{"formula": "La3MnAlS7", "sg": "P63, hexagonal", "case": "moments aligned ferromagnetically", "xc": "TM", "remark": "doubtful: it includes the strain energy of another functional's geometry", "ΔHf [eV/atom]": -1.86}
{"formula": "BaPb3O4", "sg": "P-62c, hexagonal", "xc": "WC", "V/N [Å³/atom]": 20.4}
{"formula": "Pb3Zn2Se2Te3", "sg": "Immm, orthorhombic", "xc": "r2SCAN", "remark": "doubtful: the gap is so narrow that the bands may be crossed or inverted", "calculated lowest direct bandgap [eV]": 0.880}
{"formula": "Nb2MnFeIr2Al2", "sg": "P-4m2, tetragonal", "case": "-0.75% (001) biaxial strain", "xc": "HISS", "remark": "doubtful: the cells may be in different spin or electronic states, so their differences needn't come from the stated change", "total magnetic moment per atom [μB/atom]": 0.12}
{"formula": "ordered Zr0.375Ti0.625Si", "sg": "Pm, monoclinic", "xc": "PET-MAD-S 1.6 (machine-learned potential)", "V/N [Å³/atom]": 15.9}
{"formula": "CaGa", "sg": "Pnma, orthorhombic", "xc": "optPBE-vdW", "ΔHf [eV/atom]": -0.51}
{"formula": "Mo2TaNbAs6", "sg": "Cm, monoclinic", "case": "at a pressure of 6 GPa", "xc": "HISS", "density of states within about 0.2 eV of the Fermi energy [states/eV per atom]": 0.283}
{"formula": "NaCrTe2", "sg": "R-3m, rhombohedral", "xc": "PBEsol", "V/N [Å³/atom]": 30.0}
{"formula": "ZrV2SiC4", "sg": "P3m1", "case": "on the lattice of ZrMo2SiC4", "xc": "optB88-vdW", "total magnetic moment per atom [μB/atom]": 0.15}
{"formula": "Rb2Ag2HfO4", "sg": "C222, orthorhombic", "xc": "r2SCAN", "V/N [Å³/atom]": 21.1}
{"formula": "TiCrB4", "sg": "P6/mmm, hexagonal", "case": "using the MnCrB4 cell parameters", "xc": "r2SCAN", "density of states within about 0.4 eV of the Fermi energy [states/eV per atom]": 0.437}
{"formula": "Hf2SnS6", "sg": "P-3m1, trigonal", "xc": "r2SCAN", "remark": "doubtful: it includes the strain energy of another functional's geometry", "ΔHf [eV/atom]": -1.39}
{"formula": "Ni2CoCuIn2", "sg": "P3m1, trigonal", "case": "+1.5% (0001) biaxial strain", "xc": "TM", "density of states within about 0.2 eV of the Fermi energy [states/eV per atom]": 0.548, "spin polarisation of the electronic states near the Fermi level [%]": -16.28, "maximum atom-resolved spin moment [μB]": 1.158}
{"formula": "BaAg2Ge3", "sg": "P6/mmm, hexagonal", "xc": "SevenNet-l3i5 (machine-learned potential)", "polycrystalline shear modulus in the Voigt-Reuss-Hill approximation [GPa]": 4.64, "Young's modulus (Voigt–Reuss–Hill average) [GPa]": 13.56, "C11 [GPa]": 62.46, "C12 [GPa]": 56.48, "C13 [GPa]": 46.41, "C33 [GPa]": 100.2}
{"formula": "CaLi4P2", "sg": "R-3m, rhombohedral", "xc": "r2SCAN", "V/N [Å³/atom]": 16.5}
{"formula": "SrCaFeN2", "sg": "C2/m", "case": "-1.5% uniaxial strain along [100]", "xc": "PET-OMat-S (machine-learned potential)", "V/N [Å³/atom]": 17.4}
{"formula": "Zn3N2", "sg": "I4/mmm", "xc": "RPA@PBEsol", "remark": "doubtful: it includes the strain energy of another functional's geometry", "ΔHf [eV/atom]": 0.24, "experiment": "Zn3N2 (Ia-3): formation enthalpy -22.18 kJ/mol (298 K)"}
{"formula": "α′-Ag3In", "sg": "Pm-3m", "case": "+2.4% uniaxial strain along [111]", "xc": "PBEsol", "density of states within about 0.2 eV of the Fermi energy [states/eV per atom]": 0.292, "average electron speed at the Fermi level [10⁵ m/s]": 12.43, "strain energy [meV per atom]": 4.027, "σ (uniaxial, tension positive) [GPa]": 2.814}
{"formula": "Mg4ZrAg5", "sg": "P4/mmm, tetragonal", "xc": "r2SCAN", "V/N [Å³/atom]": 18.3}
{"formula": "VF4", "sg": "P21/c", "case": "no spin", "xc": "vdW-DF-cx", "V/N [Å³/atom]": 12.4, "experiment": "VF4 (P21/c): volume 12.83 Å³/atom (diffraction)"}
{"formula": "C14H12N2S4", "sg": "P-1", "xc": "HSEsol", "calculated lowest direct bandgap [eV]": 1.596, "orientationally averaged effective hole mass (harmonic average) [m_0]": 3.889}
{"formula": "rhombohedral sulfur", "sg": "R-3, rhombohedral", "case": "+2.25% (0001) biaxial strain, out-of-plane dimension fixed", "xc": "HSE06+D3", "calculated lowest direct bandgap [eV]": 3.510, "strain energy [meV per atom]": 1.001, "average of the two in-plane principal stresses (tension taken as positive) [GPa]": 0.333}
{"formula": "Si3CS8", "sg": "C2, monoclinic", "xc": "HSE06", "ΔHf [eV/atom]": -0.32}
{"formula": "Co2Pt2PdNi", "sg": "P4mm", "case": "-0.75% biaxial strain in the (001) plane", "xc": "PBEsol+DMFT", "maximum PM-phase persistent d-shell moment [μB]": 1.536, "largest instantaneous d-shell magnetic moment [μB]": 1.876, "quasiparticle mass renormalization": 3.115}